rock-salt MgS [Fm-3m] by r2SCAN+D3 => static dielectric constant ε_0 13.5; vs experimental value: static permittivity 11 (rock salt)
HgIn2Se4 (mercury indium selenide) [I-4] by vdW-DF3-opt2 => formation energy per atom -0.42 eV atom⁻¹
Li2SO4·H2O [P2_1] by r2SCAN+D3 => unit-cell parameter a 5.399 Å, b lattice parameter 4.760 Å, unit-cell edge length c 8.044 Å, β 106.88 °; vs experimental value: a = 5.448, b = 4.834, c = 8.141 Å (single crystal, 90 K, single-crystal X-ray diffraction, on the paper's own axes)
PbBiO2Cl [Cmcm], on the r2SCAN structure by HSE => theoretical bandgap 3.08 eV; vs experimental value: optical gap 2.45 eV (at an unstated temperature, by diffuse reflectance, on a powder)
Fe2(SeO3)3 [P63/m] by PBE0 (remark: in its own antiferromagnetic order) => net magnetization 0.00 Bohr magnetons per atom
beta-barium orthotitanate by BEEF-vdW => theoretical smallest valence-to-conduction band separation at the same k-point 4.45 eV
phenakite-type FLiBe by BLYP => average volume per atom 11.3 A^3/atom; vs experimental value: volume 10.82 Å³/atom (diffraction)
Ba2YInSe5 [Cmc21] by SCAN => average volume per atom 30.2 A^3/atom; vs experimental value: volume 29.37 Å³/atom (153 K, diffraction)
Ga2SnGeS6 [Fdd2] by r2SCANh => theoretical smallest valence-to-conduction band separation at the same k-point 2.07 eV
pyrite-type ruthenium dioxide by BEEF-vdW => average volume per atom 9.8 A^3/atom; vs experimental value: RuO2 (P42/mnm): volume 10.45 Å³/atom (diffraction)
CaTi2O4-type magnesium chromite by r2SCAN+U => formation energy per atom -2.52 eV atom⁻¹; vs experimental value: MgCr2O4 (Fd-3m): formation enthalpy -1786.1 kJ/mol, or -2.6445 eV/atom (298 K)
Dy4GaSbS9 [Aea2] by BLYP => formation energy per atom -1.57 eV atom⁻¹
zinc blende copper(I) bromide by r2SCANh => ω_max(Γ) with LO-TO splitting 161 cm-1, zone-centre longitudinal optic mode frequency 161 cm-1; vs experimental value: zone-centre LO phonon 170 cm⁻¹ (zincblende, 40 K)
rock salt calcium sulfide by r²SCAN => cohesive energy 4.98 eV atom⁻¹; vs experimental value: cohesive energy 4.85 eV per atom (rock-salt)
Er3Al5O12 garnet by rVV10 => formation energy per atom -3.50 eV atom⁻¹
Tl3AsS4 fangite by r2SCANh => formation energy per atom -0.40 eV atom⁻¹
Mo2BC (molybdenum borocarbide) [Cmcm] by rev-vdW-DF2 => formation energy per atom -0.30 eV atom⁻¹
L12 FeNi3 [Pm-3m] by vdW-DF-cx => polycrystalline shear modulus G 107 GPa, Young's modulus (isotropic average) 276 GPa, isotropic transverse contraction ratio 0.291, stiffness matrix element C11 310 GPa, stiffness matrix element C12 175 GPa, stiffness matrix element C13 175 GPa; vs experimental value: C11 246 GPa (298 K), C12 148 GPa (298 K)
TmZn [Pm-3m] by PBE+D3 => bulk modulus B_0 71 GPa; vs experimental value: bulk modulus 70.7 GPa (300 K)
rhombohedral BiFeO3 [R3c] by PBE+D3 => bulk modulus B_0 109 GPa; vs experimental value: bulk modulus 100 GPa (powder, synchrotron XRD in a diamond anvil cell at room temperature)
CdI2-type cobalt(II) bromide by rev-vdW-DF2 => stiffness matrix element C33 28.8 GPa, stiffness matrix element C44 7.3 GPa, stiffness matrix element C66 14.3 GPa
Ti2Ag [I4/mmm] by GGA-PBEsol => unit-cell parameter a 2.899 Å, unit-cell edge length c 11.854 Å; vs experimental value: a = 2.95 Å (MoSi2 type (C11b))
NaAsS2 [P2_1/c], single point on the r2SCAN geometry by r2SCAN0 => theoretical smallest valence-to-conduction band separation at the same k-point 2.81 eV; vs experimental value: band gap 2.23 eV
rock salt cesium fluoride [Fm-3m] by vdW-DF-cx => bulk modulus B_0 23 GPa; vs experimental value: bulk modulus 23.5 GPa (rock-salt)